First-principles data

At the PET-MAD-S 1.6 (machine-learned potential) level, aluminum in #225 shows a polycrystalline shear modulus in the Voigt-Reuss-Hill approximation of 31.26 GPa, an isotropic Young's modulus in the Voigt–Reuss–Hill (VRH) scheme of 83.37 GPa, an elastic constant C11 of 115.3 GPa, an elastic constant C12 of 67.54 GPa, an elastic constant C44 of 37.45 GPa and a Poisson's ratio ν_H in the Hill approximation of 0.334. Measurements on Al (Fm-3m) find a shear modulus of 24.5 GPa, a Young's modulus of 70 GPa (fcc), a C11 of 108 GPa (fcc), a C12 of 61.3 GPa (cubic, single crystal, 298 K), a C44 of 29 GPa (face-centred cubic, literature experiment) and a Poisson's ratio of 0.34 (pure, soft). According to PET-OMat-S (machine-learned potential), Ta2Nb3Mo in #164 has a polycrystalline shear modulus in the Voigt-Reuss-Hill approximation of 24.20 GPa, an isotropic Young's modulus in the Voigt–Reuss–Hill (VRH) scheme of 69.58 GPa, a maximum phonon frequency at Γ (simulation cell) of 211.3 cm⁻¹, an alloy formation enthalpy from the Pm-3m parent compounds TaNb and NbMo of 4.166 meV/atom, a Poisson's ratio ν_H in the Hill approximation of 0.438 and a polycrystalline longitudinal sound velocity of 4.365 km/s. At the GFN1-xTB (tight binding) level, CuAu-ordered Ga2AsP in P-4m2 shows a polycrystalline shear modulus in the Voigt-Reuss-Hill approximation of 32.31 GPa, an isotropic Young's modulus in the Voigt–Reuss–Hill (VRH) scheme of 82.83 GPa, an alloy formation enthalpy from the F-43m parent compounds GaP and GaAs of -20.54 meV/atom, a Poisson's ratio ν_H in the Hill approximation of 0.282, a polycrystalline longitudinal sound velocity of 4.920 km/s and a transverse sound velocity v_t of the polycrystalline aggregate of 2.711 km/s. According to PET-OMat-S (machine-learned potential), ZrTi5N6 in C2/m has a polycrystalline shear modulus in the Voigt-Reuss-Hill approximation of 146.7 GPa and an isotropic Young's modulus in the Voigt–Reuss–Hill (VRH) scheme of 369.8 GPa. According to MACE-MPA-0 (machine-learned potential), ordered Mg0.75Cd0.25O in #221 has a polycrystalline shear modulus in the Voigt-Reuss-Hill approximation of 78.44 GPa, an isotropic Young's modulus in the Voigt–Reuss–Hill (VRH) scheme of 198.5 GPa, an alloy formation enthalpy from the Fm-3m parent compounds MgO and CdO of 124.2 meV/atom, a Poisson's ratio ν_H in the Hill approximation of 0.265, a polycrystalline longitudinal sound velocity of 7.211 km/s and a transverse sound velocity v_t of the polycrystalline aggregate of 4.075 km/s. At the PET-OMat-S (machine-learned potential) level, ordered Ba0.5Ca0.5MoO4 in #82 shows a polycrystalline shear modulus in the Voigt-Reuss-Hill approximation of 23.17 GPa, an isotropic Young's modulus in the Voigt–Reuss–Hill (VRH) scheme of 61.71 GPa, an elastic constant C11 of 99.79 GPa, an elastic constant C12 of 50.92 GPa, an elastic constant C13 of 42.09 GPa and an elastic constant C33 of 84.14 GPa. At the r2SCAN+D3(BJ) level, ordered W0.5Mo0.5Se2 in #187 shows a polycrystalline shear modulus in the Voigt-Reuss-Hill approximation of 37.74 GPa, an isotropic Young's modulus in the Voigt–Reuss–Hill (VRH) scheme of 91.35 GPa, an elastic constant C11 of 195.3 GPa, an elastic constant C12 of 43.89 GPa, an elastic constant C13 of 11.17 GPa and an elastic constant C33 of 52.56 GPa. According to r2SCAN, SnGeO4 in Cmmm has a polycrystalline shear modulus in the Voigt-Reuss-Hill approximation of 118.0 GPa and an isotropic Young's modulus in the Voigt–Reuss–Hill (VRH) scheme of 302.1 GPa. At the PET-MAD-S 1.6+D3(BJ) (machine-learned potential) level, ordered Mg0.875Cd0.125S0.5Te0.25Se0.25 in #6 shows a polycrystalline shear modulus in the Voigt-Reuss-Hill approximation of 17.61 GPa, an isotropic Young's modulus in the Voigt–Reuss–Hill (VRH) scheme of 47.30 GPa, a maximum phonon frequency at Γ (simulation cell) of 370.2 cm⁻¹, an alloy formation enthalpy from the Pm parent compounds Cd4S2TeSe and Mg4S2TeSe of 4.424 meV/atom, a Poisson's ratio ν_H in the Hill approximation of 0.343 and a polycrystalline longitudinal sound velocity of 4.722 km/s. According to MACE-MPA-0 (machine-learned potential), CoPt2Ni in #65 has a polycrystalline shear modulus in the Voigt-Reuss-Hill approximation of 95.84 GPa, an isotropic Young's modulus in the Voigt–Reuss–Hill (VRH) scheme of 252.2 GPa and a Poisson's ratio ν_H in the Hill approximation of 0.316. At the PBE level, B1 zinc oxide shows a polycrystalline shear modulus in the Voigt-Reuss-Hill approximation of 61.55 GPa, an isotropic Young's modulus in the Voigt–Reuss–Hill (VRH) scheme of 164.3 GPa, an elastic constant C11 of 219.6 GPa, an elastic constant C12 of 138.5 GPa, an elastic constant C44 of 81.42 GPa and a Poisson's ratio ν_H in the Hill approximation of 0.335. Experimentally, ZnO (P63mc) has a shear modulus of 44.3 GPa, a Young's modulus of 122 GPa (single crystal) and a Poisson's ratio of 0.34. According to PBE, zinc-blende GaSb in F-43m (remark: doubtful) has a polycrystalline shear modulus in the Voigt-Reuss-Hill approximation of 18.62 GPa, an isotropic Young's modulus in the Voigt–Reuss–Hill (VRH) scheme of 49.26 GPa, an elastic constant C11 of 68.01 GPa, an elastic constant C12 of 35.38 GPa, an elastic constant C44 of 20.35 GPa and a Poisson's ratio ν_H in the Hill approximation of 0.323. Measurements on GaSb (F-43m) find a shear modulus of 34.2 GPa (isotropic average of measured elastic constants), a Young's modulus of 85 GPa (polycrystal, 298 K), a C11 of 88.4 GPa (cubic, single crystal), a C12 of 41.43 GPa (zinc blende), a C44 of 43.24 GPa (single crystal, 293 K, ultrasonic) and a Poisson's ratio of 0.31 (zincblende). According to GFN1-xTB (tight binding), InGa5P3SbAs2 in #6 has a polycrystalline shear modulus in the Voigt-Reuss-Hill approximation of 30.89 GPa, an isotropic Young's modulus in the Voigt–Reuss–Hill (VRH) scheme of 80.05 GPa and a maximum phonon frequency at Γ (simulation cell) of 338.1 cm⁻¹. At the PET-MAD-S 1.6 (machine-learned potential) level, InGaAlPAs2 in #6 shows a polycrystalline shear modulus in the Voigt-Reuss-Hill approximation of 36.55 GPa, an isotropic Young's modulus in the Voigt–Reuss–Hill (VRH) scheme of 92.50 GPa, a maximum phonon frequency at Γ (simulation cell) of 405.8 cm⁻¹ and an alloy formation enthalpy from the Pm parent compounds Ga2AlPAs2 and In2AlPAs2 of 4.132 meV/atom. According to MACE-MPA-0 (machine-learned potential), MnFe2Co in #10 has a polycrystalline shear modulus in the Voigt-Reuss-Hill approximation of 76.95 GPa and an isotropic Young's modulus in the Voigt–Reuss–Hill (VRH) scheme of 198.5 GPa. According to MACE-MPA-0 (machine-learned potential), simple cubic selenium in #221 has a polycrystalline shear modulus in the Voigt-Reuss-Hill approximation of 14.36 GPa, an isotropic Young's modulus in the Voigt–Reuss–Hill (VRH) scheme of 40.26 GPa, an elastic constant C11 of 96.56 GPa, an elastic constant C12 of 53.73 GPa, an elastic constant C44 of 10.94 GPa and a Poisson's ratio ν_H in the Hill approximation of 0.401. When Se (amorphous) is measured, the shear modulus is 3.74 GPa (glass, listed for glass transition range), the Young's modulus is 10.3 GPa (293 K) and the Poisson's ratio is 0.343 (ultrasonic). According to MACE-MPA-0+D3(BJ) (machine-learned potential), ordered Sb2S1.5Te1.5 in #8 has a polycrystalline shear modulus in the Voigt-Reuss-Hill approximation of 16.06 GPa, an isotropic Young's modulus in the Voigt–Reuss–Hill (VRH) scheme of 41.55 GPa and a Poisson's ratio ν_H in the Hill approximation of 0.294. According to PET-OMat-S (machine-learned potential), MoWSi4 in Cmmm has a polycrystalline shear modulus in the Voigt-Reuss-Hill approximation of 159.7 GPa, an isotropic Young's modulus in the Voigt–Reuss–Hill (VRH) scheme of 381.7 GPa, a Poisson's ratio ν_H in the Hill approximation of 0.195, a polycrystalline longitudinal sound velocity of 7.276 km/s, a transverse sound velocity v_t of the polycrystalline aggregate of 4.477 km/s and an elastic-constant Debye temperature T_D of 615.8 K. According to PET-OMat-S (machine-learned potential), Ti3Ta2NbC6 in #12 has a polycrystalline shear modulus in the Voigt-Reuss-Hill approximation of 179.1 GPa, an isotropic Young's modulus in the Voigt–Reuss–Hill (VRH) scheme of 440.6 GPa, a Poisson's ratio ν_H in the Hill approximation of 0.230, a polycrystalline longitudinal sound velocity of 7.697 km/s, a transverse sound velocity v_t of the polycrystalline aggregate of 4.560 km/s and an elastic-constant Debye temperature T_D of 680.9 K. According to WC, diamond-cubic germanium (remark: doubtful: the k-mesh, or the interpolation on it, may be too coarse) has a polycrystalline shear modulus in the Voigt-Reuss-Hill approximation of 40.13 GPa, an isotropic Young's modulus in the Voigt–Reuss–Hill (VRH) scheme of 100.8 GPa, an elastic constant C11 of 106.6 GPa, an elastic constant C12 of 49.98 GPa, an elastic constant C44 of 50.67 GPa and a Poisson's ratio ν_H in the Hill approximation of 0.256. Experimentally, it has a shear modulus of 54.8 GPa, a Young's modulus of 131.7 GPa (298 K), a C11 of 126 GPa (diamond structure, 298 K), a C12 of 48.8 GPa (single crystal, 298 K), a C44 of 68.3 GPa (single crystal, 300 K) and a Poisson's ratio of 0.207 (isotropic average of measured elastic constants). According to MACE-MPA-0 (machine-learned potential), MoCoSi in #62 has a polycrystalline shear modulus in the Voigt-Reuss-Hill approximation of 116.1 GPa and an isotropic Young's modulus in the Voigt–Reuss–Hill (VRH) scheme of 304.6 GPa. At the rigid-ion Morse (force field) level, SnSiGeO6 in #1 shows a polycrystalline shear modulus in the Voigt-Reuss-Hill approximation of 13.09 GPa, an isotropic Young's modulus in the Voigt–Reuss–Hill (VRH) scheme of 29.48 GPa, a maximum phonon frequency at Γ (simulation cell) of 1003 cm⁻¹, a Poisson's ratio ν_H in the Hill approximation of 0.126, a polycrystalline longitudinal sound velocity of 2.919 km/s and a transverse sound velocity v_t of the polycrystalline aggregate of 1.910 km/s. According to MACE-MPA-0 (machine-learned potential), HfTaZr2Nb4W4 in #25 has a polycrystalline shear modulus in the Voigt-Reuss-Hill approximation of 66.50 GPa, an isotropic Young's modulus in the Voigt–Reuss–Hill (VRH) scheme of 177.4 GPa, a maximum phonon frequency at Γ (simulation cell) of 235.4 cm⁻¹ and an alloy formation enthalpy from the Pmma parent compounds HfZrNb2W2 and TaZrNb2W2 of 2.984 meV/atom. At the GFN1-xTB (tight binding) level, MgZnGa4O8 in F-43m shows a polycrystalline shear modulus in the Voigt-Reuss-Hill approximation of 37.75 GPa, an isotropic Young's modulus in the Voigt–Reuss–Hill (VRH) scheme of 100.2 GPa, a maximum phonon frequency at Γ (simulation cell) of 522.5 cm⁻¹, an alloy formation enthalpy from the Fd-3m parent compounds ZnGa2O4 and MgGa2O4 of -6.128 meV/atom, a Poisson's ratio ν_H in the Hill approximation of 0.327 and a polycrystalline longitudinal sound velocity of 5.312 km/s. At the PET-MAD-S 1.6+D3(BJ) (machine-learned potential) level, ZnGeBr6 in #146 shows a polycrystalline shear modulus in the Voigt-Reuss-Hill approximation of 10.23 GPa, an isotropic Young's modulus in the Voigt–Reuss–Hill (VRH) scheme of 26.00 GPa, an elastic constant C11 of 51.90 GPa, an elastic constant C12 of 20.61 GPa, an elastic constant C13 of 3.65 GPa and an elastic constant C33 of 26.65 GPa. According to PET-MAD-S 1.6 (machine-learned potential), Ti6CN5 in C2/m has a polycrystalline shear modulus in the Voigt-Reuss-Hill approximation of 160.4 GPa, an isotropic Young's modulus in the Voigt–Reuss–Hill (VRH) scheme of 396.4 GPa and a Poisson's ratio ν_H in the Hill approximation of 0.236. At the MACE-MPA-0+D3(BJ) (machine-learned potential) level, Be3ZnSSe3 in #160 shows a polycrystalline shear modulus in the Voigt-Reuss-Hill approximation of 44.59 GPa, an isotropic Young's modulus in the Voigt–Reuss–Hill (VRH) scheme of 114.4 GPa, an elastic constant C11 of 157.2 GPa, an elastic constant C12 of 56.23 GPa, an elastic constant C13 of 48.77 GPa and an elastic constant C33 of 168.2 GPa. At the PET-OMAD-S (machine-learned potential) level, TaNbC in #156 shows a polycrystalline shear modulus in the Voigt-Reuss-Hill approximation of 89.97 GPa, an isotropic Young's modulus in the Voigt–Reuss–Hill (VRH) scheme of 236.1 GPa, an elastic constant C11 of 382.5 GPa, an elastic constant C12 of 109.6 GPa, an elastic constant C13 of 132.6 GPa and an elastic constant C33 of 372.3 GPa. According to MACE-MPA-0+D3(BJ) (machine-learned potential), BiSbSe3 in R3m has a polycrystalline shear modulus in the Voigt-Reuss-Hill approximation of 16.29 GPa, an isotropic Young's modulus in the Voigt–Reuss–Hill (VRH) scheme of 42.42 GPa, an elastic constant C11 of 70.58 GPa, an elastic constant C12 of 27.46 GPa, an elastic constant C13 of 25.46 GPa and an elastic constant C33 of 39.03 GPa. According to PBEsol, mercury telluride in #216 (remark: doubtful) has a polycrystalline shear modulus in the Voigt-Reuss-Hill approximation of 11.49 GPa, an isotropic Young's modulus in the Voigt–Reuss–Hill (VRH) scheme of 31.59 GPa, an elastic constant C11 of 50.25 GPa, an elastic constant C12 of 37.99 GPa, an elastic constant C44 of 17.47 GPa and a Poisson's ratio ν_H in the Hill approximation of 0.375. Measurements on HgTe (F-43m) find a shear modulus of 14.7 GPa, a Young's modulus of 39.4 GPa (290 K, Hill average from single-crystal stiffnesses), a C11 of 54.8 GPa (zincblende, 290 K), a C12 of 36.6 GPa (cubic), a C44 of 21.1 GPa (single crystal) and a Poisson's ratio of 0.35 (290 K, Hill average from single-crystal stiffnesses). According to EAM (force field), Fe2Co3PtNi2 in #160 has a polycrystalline shear modulus in the Voigt-Reuss-Hill approximation of 52.05 GPa, an isotropic Young's modulus in the Voigt–Reuss–Hill (VRH) scheme of 141.0 GPa, an elastic constant C11 of 263.0 GPa, an elastic constant C12 of 125.1 GPa, an elastic constant C13 of 97.87 GPa and an elastic constant C33 of 285.6 GPa. According to PET-OMAD-S (machine-learned potential), ordered Ta0.5Nb0.5 in #221 has a polycrystalline shear modulus in the Voigt-Reuss-Hill approximation of 20.14 GPa, an isotropic Young's modulus in the Voigt–Reuss–Hill (VRH) scheme of 57.98 GPa, a mixing energy relative to Ta and Nb in the Im-3m structure of 2.624 meV/atom, a Poisson's ratio ν_H in the Hill approximation of 0.440, a polycrystalline longitudinal sound velocity of 3.800 km/s and a transverse sound velocity v_t of the polycrystalline aggregate of 1.249 km/s.